First-principles data

| formula | space group | case | functional | remark | result | experimental value |
|---|---|---|---|---|---|---|
| Al₃W | #139 | - | SevenNet-0 (machine-learned potential) | without LO-TO splitting | maximum zone-center phonon frequency (no LO-TO splitting) 249 cm-1 | - |
| CdSb | #61 | -1.5% (001) biaxial strain | DFT-LDA | - | energy relative to the unstrained structure 3.986 meV/atom; average in-plane stress (tensile positive) -1.462 GPa | - |
| AgMn | #221 | - | r²SCAN+rVV10 | not the ground state | bulk modulus B0 103 GPa | - |
| Bi₂LiRbO₆ | #146 | - | PW91 | doubtful: the gap is so narrow that the bands may be crossed or inverted | computed smallest direct gap 0.153 eV | - |
| WBi₂O₆ | #41 | - | r²SCAN | doubtful | average electron effective mass 1.42 mₑ | - |
| Ga6SeS5 | Cm | - | PBE+D3(BJ) | - | formation enthalpy -0.70 eV/atom | - |
| NaCl-type SnSb | - | - | PET-OMat-S (machine-learned potential) | without LO-TO splitting | maximum zone-center phonon frequency (no LO-TO splitting) 70 cm-1 | - |
| SnGeS₃Se | #1 | -1.5% (001) biaxial strain | rSCAN | - | volume 27.1 Å³/atom | - |
| YLa | #166 | - | PET-OMat-S (machine-learned potential) | - | lowest q = 0 optical phonon frequency ν_opt (minus sign if imaginary) 60.33 cm-1 | - |
| HgSiN₂ | #122 | under 2.5 GPa | PET-MAD-S 1.6 (machine-learned potential) | - | volume 12.0 Å³/atom | - |
| CdS | #194 | - | SevenNet-0 (machine-learned potential) | - | volume 21.1 Å³/atom | CdS (F-43m): volume = 24.81 Å³/atom (diffraction) |
| Zn₄GeSiO₈ | #82 | - | GGA-PBEsol | - | lowest q = 0 optical phonon frequency ν_opt (minus sign if imaginary) 93.04 cm-1 | - |
| GaAl₃N₄ | #221 | under 8 GPa | GGA-PBEsol | - | volume 8.4 Å³/atom | - |
| InAl3O6 | Cm | - | MACE-MPA-0 (machine-learned potential) | - | volume 10.7 Å³/atom | - |
| B32 AlLi | - | uniaxial strain ∥ [001]: +1% | PBE+D3(BJ) | - | DOS within ~0.2 eV of EF 0.155 states/eV per atom; avg. Fermi velocity vF 5.772 10⁵ m/s; energy relative to the unstrained structure 0.187 meV/atom; σ (uniaxial, tension positive) 0.443 GPa | - |
| InGaAl2As3Sb | P21 | at 3 GPa | GGA-PBEsol | - | longest Al–X distance (X = first-shell neighbor) 2.596 angstrom; relative volume change -4.205 % | - |